First-principles data

Formula	Space group	System	Method	Remark	K_0 [GPa]	experiment
Mn3Cd11	C2/m	-	SevenNet-l3i5 (machine-learned potential)	-	70	-
rock-salt SnSe	Fm-3m, #225	started as rocksalt	r2SCAN+rVV10	-	57	SnSe (GeS-type orthorhombic (Phase I), Pnma): bulk modulus = 39.8 GPa (powder, 300 K, EOS fit to synchrotron XRD P-V data)
orthorhombic NaO	Cmce, #64	-	SevenNet-0 (machine-learned potential)	-	44	-
monoclinic Cu2Tl2SiGeSe8	C2, #5	-	SevenNet-0+D3(BJ) (machine-learned potential)	-	35	-
monoclinic Mg3ZnSeS2Te	C2, #5	-	PET-OMat-S (machine-learned potential)	-	48	-
hexagonal RbKNaP	P63mc, #186	-	DFT-LDA	-	20	-
trigonal InAl3N2P2	P3m1, #156	-	PET-MAD-S 1.6 (machine-learned potential)	-	109	-
In2Al3AsBi4	R3m	-	PET-MAD-S 1.6 (machine-learned potential)	-	44	-
tetragonal Mg	I4/mmm, #139	-	MEAM (force field)	doubtful: it relaxed to a cell whose proportions differ from the given one's by over 8%	38	Mg (P63/mmc): bulk modulus = 35.6 GPa (isothermal)
tetragonal Rh2Pt2Ni3Al7	P4/mmm, #123	-	DFT (PBEsol)	-	193	-
tetragonal Co4ZnAl3	P4/mmm, #123	on the lattice of Co4ZnGa3	HSE06 hybrid DFT	-	175	-
orthorhombic MnFeCd	Pnma, #62	-	DFT (PBEsol)	-	96	-
orthorhombic KNa4I5	Immm, #71	-	PET-OMat-S (machine-learned potential)	-	14	-
monoclinic Cs2HfF4Cl2	C2/m, #12	-	DFT-LDA	doubtful: it relaxed to a cell whose proportions differ from the given one's by over 8%	21	-
rhombohedral Ca2AuP	R3m, #160	-	DFT (PBEsol)	-	42	-
monoclinic Co2Cu3Ni3	Pm, #6	-	EAM (force field)	-	159	-
triclinic AgCu2MnSe4	P1, #1	-	MACE-MPA-0 (machine-learned potential)	-	54	-
tetragonal CrMnCu6	P4/mmm, #123	-	PET-OMat-S (machine-learned potential)	not the ground state	116	-
monoclinic LaRuAl	C2/m, #12	-	r2SCAN meta-GGA	-	73	-
monoclinic LiYI4	C2/m, #12	-	PET-OMat-S+D3(BJ) (machine-learned potential)	-	13	-
rhombohedral In2BiSe	R-3m, #166	on the lattice of In2BiTe	MACE-MPA-0 (machine-learned potential)	-	26	-
hexagonal ZrNi7	P-6m2, #187	-	MACE-MPA-0 (machine-learned potential)	-	178	-
monoclinic Cd5MgTe5S	Cm, #8	-	PET-OMat-S+D3(BJ) (machine-learned potential)	-	43	-
rhombohedral Ni4ZnO8	R-3m, #166	-	CHGNet 0.3.0 (machine-learned potential)	-	71	-
monoclinic Cd2HfZrN4	P2/m, #10	on the lattice of Mg2HfZrN4	HSE06 hybrid DFT	-	316	-
tetragonal Hf2Fe2Ir2InGa	P-4m2, #115	-	PET-OMat-S (machine-learned potential)	-	177	-
orthorhombic Fe5Zn	Cmmm, #65	-	MACE-MPA-0 (machine-learned potential)	-	173	-
hexagonal IrNi11	P-62m, #189	-	SevenNet-l3i5 (machine-learned potential)	-	237	-
tetragonal CuAl3P2Te2	P-4m2, #115	-	r2SCAN meta-GGA	-	72	-
ScCu2Zn	Fm-3m	-	PET-MAD-S 1.6 (machine-learned potential)	-	97	-
orthorhombic TaNi2Pd	Pmmn, #59	-	PET-OMat-S (machine-learned potential)	-	220	-
tetragonal Au2CuTiTe4	I-42m, #121	-	PET-MAD-S 1.6 (machine-learned potential)	-	58	-